DFT results

1. Sr$_{2}$Nb$_{2}$O$_{7}$ [No. 46]: r2SCAN meta-GGA (remark: without LO-TO splitting) highest zone-center phonon 867 cm⁻¹; vs measured: Sr2Nb2O7 (Cmc21): highest zone-centre phonon = 864.9 cm⁻¹ (300 K, Raman scattering)